With r²SCAN+U, we obtain for Ba24Mn7SiO40 (I-4m2) a largest local moment of 2.36 Bohr magnetons, a saturation magnetization of 0.03 T and an energetic preference for ferromagnetism over the lowest-lying alternative ordering of -3 meV per magnetic atom.
With r2SCAN, we obtain for FeRh5Ga4 (R-3m) a largest local moment of 3.38 Bohr magnetons, a saturation magnetization of 0.00 T, a Fermi-level spin polarization magnitude of 0.00 % and an energetic preference for ferromagnetism over the lowest-lying alternative ordering of -6 meV per magnetic atom.
With r2SCAN, we obtain for Ti3Ni2Zn3 (P4/mmm) a largest local moment of 0.71 Bohr magnetons, a saturation magnetization of 0.00 T, a Fermi-level spin polarization magnitude of 0.00 % and an energetic preference for ferromagnetism over the lowest-lying alternative ordering of -8 meV per magnetic atom.
Calculations on Ba6IrO2 (C2/c) with r2SCAN yield a largest local moment of 0.02 Bohr magnetons, a saturation magnetization of 0.02 T and a Fermi-level spin polarization magnitude of 10 %.
With r2SCAN, we obtain for Mn4FeAl5 (P4/m) a largest local moment of 3.15 Bohr magnetons, a saturation magnetization of 0.00 T, a Fermi-level spin polarization magnitude of 0.00 % and an energetic preference for ferromagnetism over the lowest-lying alternative ordering of -50 meV per magnetic atom.
Calculations on AgMn6(P3O10)(P2O7)2 (P2_1/m) with r²SCAN+U (remark: the magnetic order is undecided) yield a largest local moment of 4.27 Bohr magnetons, a saturation magnetization of 0.13 T and an energetic preference for ferromagnetism over the lowest-lying alternative ordering of -1 meV per magnetic atom.
Calculations on Ba15HfZr4Ti12O48 (P1) with r2SCAN yield a largest local moment of 0.42 Bohr magnetons, a saturation magnetization of 0.00 T and an energetic preference for ferromagnetism over the lowest-lying alternative ordering of -8 meV per magnetic atom.
With OFR2, we obtain for Mn5Co3 (Cmmm) a largest local moment of 2.50 Bohr magnetons, a saturation magnetization of 0.18 T and a Fermi-level spin polarization magnitude of 9 %.
When Er2Mn2O7 (Fd-3m) is measured, the saturation moment per atom is 1.718 μB (polycrystal, 2 K, magnetisation to 7 T). With r2SCAN, we obtain for Er2Mn2O7 (Fd-3m) (remark: 4f moments left out; the magnetic order is undecided) a largest local moment of 2.58 Bohr magnetons, a saturation magnetization of 0.59 T and an energetic preference for ferromagnetism over the lowest-lying alternative ordering of 1 meV per magnetic atom.
As measured, Ba2CoO4 (monoclinic, P21/c) has an ordered moment of 2.69 μB (single crystal, for Co, 5 K, single-crystal neutron diffraction). Calculations on Ba2CoO4 (I4/mmm) with r2SCAN yield a largest local moment of 2.22 Bohr magnetons, a saturation magnetization of 0.00 T and a Fermi-level spin polarization magnitude of 0.00 %.
Calculations on GdVO4 (I4_1/amd) with r2SCAN yield a largest local moment of 6.88 Bohr magnetons, a saturation magnetization of 0.00 T and an energetic preference for ferromagnetism over the lowest-lying alternative ordering of -1 meV per magnetic atom.
Calculations on Sr23Ca8AgO32 (P4/mmm) with r2SCAN yield a largest local moment of 0.28 Bohr magnetons, a saturation magnetization of 0.01 T, a Fermi-level spin polarization magnitude of 100 % and an energetic preference for ferromagnetism over the lowest-lying alternative ordering of 14 meV per magnetic atom.
With r2SCAN, we obtain for Dy2Co2Ga (Immm) (remark: 4f moments left out) a largest local moment of 1.48 Bohr magnetons, a saturation magnetization of 0.30 T, a Fermi-level spin polarization magnitude of 7 % and an energetic preference for ferromagnetism over the lowest-lying alternative ordering of 14 meV per magnetic atom.
With r2SCAN, we obtain for CoAg24Sn7 (Imm2) (remark: the magnetic order is undecided) a largest local moment of 2.16 Bohr magnetons, a saturation magnetization of 0.04 T and a Fermi-level spin polarization magnitude of 8 %.
Calculations on V3Sb4 (C2/m) with r2SCAN yield a largest local moment of 2.08 Bohr magnetons, a saturation magnetization of 0.00 T and a Fermi-level spin polarization magnitude of 0.00 %.
Calculations on NaMnFe2(PO4)3 (C2/c) with r²SCAN+U yield a largest local moment of 4.28 Bohr magnetons, a saturation magnetization of 0.00 T and an energetic preference for ferromagnetism over the lowest-lying alternative ordering of -19 meV per magnetic atom.